Calculated properties

Q: What does DFT-PBEsol give for TiTaRu2 (P4/mmm, No. 123) (remark: without LO-TO splitting)?
A: The highest zone-center phonon is 275 cm⁻¹.

Q: What does revPBE give for L11 PtAg (R-3m)?
A: The volume is 16.8 Å³ per atom.

Q: What does DFT (LDA) give for zincblende ZnS?
A: The computed smallest direct gap is 1.964 eV.
Measurements on it find a band gap of 3.54 eV (zincblende, 300 K, direct).

Task: estimate the DFT-r2SCAN result for rocksalt TiN (uniaxial [111] strain of +2.4%, laterally clamped).
Answer: phonon-limited resistivity at 300 K 19.5 μΩ cm
Measurements on unstrained TiN (NaCl type, Fm-3m) find a resistivity of 22 μΩ cm.

Q: What does WC give for HfMoN (P3m1, No. 156)?
A: The density of states within about 0.2 eV of the Fermi level is 0.305 states/eV per atom and the mean Fermi velocity is 5.800 10⁵ m/s.

Task: estimate the DFT-PBE result for C15 CaPt2.
Answer: computed band gap 0.00 eV

Q: What does TPSS give for delafossite AgInO2 (R-3m, No. 166) (remark: doubtful: the gap is so narrow that the bands may be inverted)?
A: The electron effective mass is 0.29 electron masses.

Task: estimate the DFT-PBE result for MgAl2O4 spinel.
Answer: volume 9.8 Å³ per atom
When it is measured, the volume is 9.42 Å³/atom (diffraction).

Task: estimate the Tersoff (force field) result for quartz (SiO2) (P3_121, No. 152) (biaxial ε∥ = +0.5%, (0001) plane).
Answer: volume 13.8 Å³ per atom
Experiment gives unstrained SiO2 (P3121) a volume of 12.58 Å³/atom (diffraction).

Task: estimate the DFT-PBE result for pyrite FeS2 (P = 15 GPa).
Answer: electron effective mass 0.33 electron masses

Q: What does MACE-MPA-0+D3(BJ) (machine-learned potential) give for B3N2P (I-4m2) (+1% biaxial strain in the (100) plane)?
A: The energy relative to the unstrained cell is 2.312 meV/atom and the mean in-plane stress, positive in tension is 4.924 GPa.

Task: estimate the PET-OMAD-S (machine-learned potential) result for ordered BaSe0.5S0.5 (P4/mmm, No. 123).
Answer: volume 33.6 Å³ per atom